Computed values

[GGA-PBEsol] CsYZnSe3 [Cmcm]: V/N = 29 Å³ per atom [measured: volume = 29.82 Å³/atom (153 K, diffraction)]
[G0W0 and the Bethe-Salpeter equation, for the lowest exciton, which may be dark or indirect] Na2CdGe2Se6 [Cc], on the r2SCAN+rVV10 structure: computed optical (excitonic) gap = 2.78 eV
[GGA-PBEsol] zinc-blende BeTe: lattice parameter a = 5.623 angstrom [measured: a = 5.61 Å (sphalerite)]
[vdW-DF-cx] trigonal Cs2F6Hf [P-3m1]: E_f = -3.5 eV atom⁻¹
[revPBE+D3] alpha-SeSn [Pnma]: single-crystal elastic constant C33 = 49.1 GPa, single-crystal elastic constant C44 = 52.0 GPa, single-crystal elastic constant C66 = 20.0 GPa
[revPBE+D3] tetragonal DyO4V [I41/amd]: polycrystalline shear modulus G = 49.7 GPa, polycrystalline Young's modulus E = 133 GPa, effective isotropic Poisson ratio = 0.336, single-crystal elastic constant C11 = 250 GPa, single-crystal elastic constant C12 = 47.4 GPa, single-crystal elastic constant C13 = 83.4 GPa [measured: C11 = 242 GPa (tetragonal I4_1/amd, 298 K, Brillouin scattering), C12 = 50 GPa]
[vdW-DF-cx] orthorhombic Cd2O4Sn: V/N = 13 Å³ per atom [measured: volume = 12.51 Å³/atom (diffraction)]
[r2SCANh] orthorhombic CdCs2Ge3S8 [P212121]: V/N = 30 Å³ per atom [measured: volume = 28.32 Å³/atom (293 K, diffraction)]
[BEEF-vdW] hexagonal Ga3Ge2Nd3O10S3 [P-62c]: E_f = -2.1 eV atom⁻¹
[LAK] CdCr2Se4 spinel: single-crystal elastic constant C33 = 91.7 GPa, single-crystal elastic constant C44 = 38.3 GPa, single-crystal elastic constant C66 = 38.3 GPa
[BLYP] hexagonal Ca5FO12P3 [P63/m]: incompressibility = 75 GPa [measured: bulk modulus = 94 GPa (fluorapatite, mineral, ultrasonic)]
[r2SCAN0] cubic perovskite Cl3CsSn, using the r2SCAN-rVV10 relaxed structure: computed band gap = 1.8 eV [measured: optical gap = 2.83 eV (at room temperature, by diffuse reflectance, on a powder)]
[HSEsol] chalcostibite CuS2Sb: V/N = 20 Å³ per atom [measured: volume = 20.69 Å³/atom (diffraction)]
[an optimally tuned hybrid] monoclinic CaO6V2 [C2/m], geometry: r2SCAN: computed band gap = 5.2 eV
[r²SCAN] bertrandite (Be4H2O9Si2): single-crystal elastic constant C33 = 240 GPa, single-crystal elastic constant C44 = 95.8 GPa, single-crystal elastic constant C66 = 64.8 GPa
[PBE+U] tetragonal Mn3O4 [I41/amd]: spin magnetic moment of Mn = 4.07 μB [measured: ordered moment = 3.25 μB (hausmannite, for Mn, 4.7 K, octahedral B' site)]